First-principles data

monoclinic Mg2Pb3S5 (space group No. 12), neutral sulfur on the lead site (S_Pb) (site 2 of 2), 40-atom cell; mTASK; computed largest gap near EF: 1.673 eV; computed energy gap between occupied and unoccupied states: 1.673 eV
cubic Fr2PdH6 (space group No. 225), neutral hydrogen interstitial (H_i), 36-atom cell; r2SCAN; computed largest gap near EF: 1.674 eV; computed energy gap between occupied and unoccupied states: 1.674 eV
tetragonal ordered AlP0.2Sb0.8 (space group No. 82), neutral antimony vacancy defect (Vac_Sb), 40-atom cell; HSE06; computed largest gap near EF: 0.671 eV
triclinic InAl3B2As6 (space group No. 1); GW (G₀W₀@r²SCAN); computed largest gap near EF: 0.626 eV; computed energy gap between occupied and unoccupied states: 0.626 eV
hexagonal beta-CuCNS; DD-r²SCANH; computed largest gap near EF: 3.811 eV; computed energy gap between occupied and unoccupied states: 3.811 eV [experimental value: band gap 3.6 eV]
rhombohedral YSc2AlO6 (space group No. 146), indium-for-aluminum substitution (In_Al), 1 in 4; r²SCAN0; computed largest gap near EF: 7.312 eV; computed energy gap between occupied and unoccupied states: 7.312 eV
delafossite CuAlO2 (space group No. 166), lead-for-aluminum substitution (Pb_Al), 1 in 13; HSE06; computed largest gap near EF: 1.476 eV; computed energy gap between occupied and unoccupied states: 1.139 eV; net μ_spin per cell: 1 Bohr magnetons; largest local spin magnetic moment μ_spin: 0.213 Bohr magnetons
BaMgSiS4 (space group P21/m), Sb substituting for Mg, 1 in 4; HSE06; computed largest gap near EF: 1.573 eV; computed energy gap between occupied and unoccupied states: 1.399 eV; net μ_spin per cell: 1 Bohr magnetons
B20 RuSi, silver-for-ruthenium substitution (Ag_Ru), 1 in 16; HSE06; computed largest gap near EF: 0.298 eV; computed energy gap between occupied and unoccupied states: 0.000 eV [experimental value: undoped RuSi (P213): band gap 0.26 eV (electrical transport)]
CoC4N2H4Cl2, sheet; HSE06; computed largest gap near EF: 3.016 eV; computed energy gap between occupied and unoccupied states: 3.016 eV; largest local spin magnetic moment μ_spin: 2.692 Bohr magnetons
LiBr (space group P42/mnm), Te substituting for Br, 1 in 16; HSE06; computed largest gap near EF: 2.972 eV; computed energy gap between occupied and unoccupied states: 1.651 eV; net μ_spin per cell: 1 Bohr magnetons; largest local spin magnetic moment μ_spin: 0.578 Bohr magnetons [experimental value: undoped LiBr (NaCl structure, Fm-3m): band gap 7.95 eV]
rhombohedral K3YCl6 (space group No. 148), neutral chlorine interstitial (Cl_i), 30-atom cell; HSE06; computed largest gap near EF: 4.335 eV; computed energy gap between occupied and unoccupied states: 1.980 eV; net μ_spin per cell: 1 Bohr magnetons; largest local spin magnetic moment μ_spin: 0.442 Bohr magnetons
monoclinic Al3B3P4As2 (space group No. 8); PBEsol; computed largest gap near EF: 0.320 eV; computed energy gap between occupied and unoccupied states: 0.320 eV
enargite-type Cu3PSe4, titanium-for-phosphorus substitution (Ti_P), 1 in 4; HSE06; computed largest gap near EF: 1.359 eV [experimental value: undoped Cu3PSe4 (Pmn21): band gap 1.35 eV (optical band gap)]
monoclinic LuBiO4 (space group No. 15), neutral helium interstitial (He_i), 24-atom cell; HISS; computed largest gap near EF: 3.311 eV; computed energy gap between occupied and unoccupied states: 3.119 eV
Li2FeSiO4 (space group Pmn21); r²SCAN0 (remark: doubtful); computed largest gap near EF: 4.556 eV
tetragonal Al2CO (space group No. 122), fluorine-for-oxygen substitution (F_O), 1 in 8; HSE06; computed largest gap near EF: 2.431 eV; computed energy gap between occupied and unoccupied states: 0.000 eV
ZnInAlTe4 (space group I-4), Tl substituting for In, 1 in 8; r²SCAN+rVV10; computed largest gap near EF: 1.075 eV; computed energy gap between occupied and unoccupied states: 1.075 eV
MgSiO3 post-perovskite (space group No. 63), germanium-for-magnesium substitution (Ge_Mg), 1 in 6; r²SCAN+rVV10; computed largest gap near EF: 4.015 eV; computed energy gap between occupied and unoccupied states: 4.015 eV [experimental value: undoped MgSiO3 (enstatite, Pbca): band gap 8.8 eV (300 K, normal-incidence specular reflectance)]
Mg2Cd4SSe5 (space group Pm); TASK; computed largest gap near EF: 2.675 eV; computed energy gap between occupied and unoccupied states: 2.675 eV
tetragonal Mg2Cd3Se2Te3 (space group No. 119), sodium-for-magnesium substitution (Na_Mg), 1 in 6; HSE06; computed largest gap near EF: 1.700 eV; computed energy gap between occupied and unoccupied states: 0.000 eV
monoclinic Gd2ZnO4 (space group No. 12); r2SCAN; computed largest gap near EF: 3.321 eV; computed energy gap between occupied and unoccupied states: 3.321 eV
tetragonal CsKPdH4 (space group No. 119), neutral hydrogen interstitial (H_i), 56-atom cell; HSE06; computed largest gap near EF: 1.847 eV; computed energy gap between occupied and unoccupied states: 1.847 eV; net μ_spin per cell: 1 Bohr magnetons; largest local spin magnetic moment μ_spin: 0.206 Bohr magnetons
tetragonal ScAg2GaS4 (space group No. 82), neutral silver vacancy defect (Vac_Ag) (site 1 of 2), 32-atom cell; HSE06; computed largest gap near EF: 2.911 eV; computed energy gap between occupied and unoccupied states: 0.000 eV
monoclinic Ag2In2GeSe6 (space group No. 9), vanadium-for-germanium substitution, 1 in 4; HISS; computed largest gap near EF: 1.917 eV; computed energy gap between occupied and unoccupied states: 1.917 eV; net μ_spin per cell: 1 Bohr magnetons; largest local spin magnetic moment μ_spin: 1.141 Bohr magnetons [experimental value: undoped Ag2In2GeSe6 (Cc): optical gap 1.55 eV (single crystal, 300 K, at fixed absorption level 300 cm-1, optical transmission)]
hexagonal BaMo6Te6 (space group No. 174), tin-for-molybdenum substitution (Sn_Mo) (site 1 of 2), 1 in 12; PBE0; computed largest gap near EF: 1.151 eV; computed energy gap between occupied and unoccupied states: 1.151 eV
anti-ReO3 Cu3N; HSE06; computed largest gap near EF: 0.892 eV; computed energy gap between occupied and unoccupied states: 0.892 eV [experimental value: optical gap 1.92 eV (anti-ReO3, UV-vis absorption)]
cubic perovskite BaZrO3; HSE06@PBE; computed largest gap near EF: 5.026 eV; computed energy gap between occupied and unoccupied states: 5.026 eV [experimental value: band gap 5.1 eV (powder, UV-vis diffuse reflectance)]
R-phase BiFeO3, beryllium-for-bismuth substitution (Be_Bi), 1 in 8; HSE06; computed largest gap near EF: 3.058 eV; computed energy gap between occupied and unoccupied states: 0.000 eV; net μ_spin per cell: 1 Bohr magnetons; largest local spin magnetic moment μ_spin: 4.125 Bohr magnetons
tetragonal KNaMg2Bi2 (space group No. 99), arsenic-for-bismuth substitution (As_Bi) (site 1 of 2), 1 in 8; AM05; computed largest gap near EF: 0.205 eV; computed energy gap between occupied and unoccupied states: 0.205 eV
wurtzite-stannite Cu2CdGeS4 (space group No. 31), arsenic-for-sulfur substitution (As_S) (site 2 of 3), 1 in 16; HSE06; computed largest gap near EF: 1.277 eV; computed energy gap between occupied and unoccupied states: 0.000 eV [experimental value: undoped Cu2CdGeS4 (orthorhombic, Pmn21): band gap 2.05 eV]
monoclinic In2AlPSb2 (space group No. 8); r2SCAN; computed largest gap near EF: 0.557 eV; computed energy gap between occupied and unoccupied states: 0.557 eV